DFT results

BLYP predicts that the antifluorite potassium chloroplatinate (1 1 0) surface [Fm-3m] (13.7 Å slab) has a calculated smallest direct gap of 1.762 eV. DFT (PBE) predicts that the B2NP (11-20) surface [P3m1] (4.3 Å slab) has a calculated smallest direct gap of 0.753 eV. HSE06@PBE gives a (110) film of ZnSe (about 10 Å thick) a calculated smallest direct gap of 2.848 eV. HSE06@PBE predicts that the (001) surface of SnSi2O6 [C2/c] (10.2 Å film) has a calculated smallest direct gap of 3.072 eV. optB86b-vdW predicts that CsHClF [Ima2] has a calculated smallest direct gap of 5.174 eV. HSE06 hybrid DFT gives an isolated sheet of SnPtS2Se2 [Pm] (2L) a calculated smallest direct gap of 1.787 eV. GLLB-SC gives the (11-20) surface of GaAl2P3 [P3m1] (7.7 Å film) a calculated smallest direct gap of 2.763 eV. In the lab, bulk PbSe0.5Te0.5 (alloy, Fm-3m) shows a band gap of 0.3 eV (300 K, optical gap). DFT-LDA predicts that the ordered PbSe0.5Te0.5 (1 1 0) surface [P4mm] (9.5 Å slab) has a calculated smallest direct gap of 0.564 eV. DFT (PBEsol) predicts that the (010) surface of HfZrO4 [Pc] (15.7 Å film) has a calculated smallest direct gap of 3.710 eV. When MgZnO2 (alloy, P63mc) is measured, the band gap is 4.5 eV (film). HSE06@PBE predicts that the (010) surface of MgZnO2 [Cm] (6.5 Å film) has a calculated smallest direct gap of 3.872 eV. PBE0@PBE predicts that the PbSnSSe (11-20) surface [R3m] (8.5 Å slab) has a calculated smallest direct gap of 2.338 eV. HSE06@PBE predicts that the ordered Ga0.4Al0.6P0.4As0.6 (0 1 0) surface [Cm] (4.0 Å slab) has a calculated smallest direct gap of 2.780 eV. As measured, bulk SiO2 (P42/mnm) has an optical gap of 8.75 eV (single crystal, 290 K, optical absorption threshold). HSE06@PBE gives the alpha-quartz silicon dioxide (0001) surface [P3221] (5.5 Å slab) a calculated smallest direct gap of 5.519 eV. HSE03 gives the (11-20) surface of Ga5PAs2Sb2 [R3m] (8.2 Å film) a calculated smallest direct gap of 1.709 eV. HSE06@PBE predicts that a sheet of HfPtSe4 [C2/m] (2 layers) has a calculated smallest direct gap of 1.314 eV. Experimentally, InTe (P63/mmc) has a band gap of 2.1 eV (film, 1 layer, scanning tunnelling spectroscopy). DFT (PBEsol) gives an isolated sheet of indium(II) telluride [P-6m2] (1 layer thick) a calculated smallest direct gap of 1.603 eV.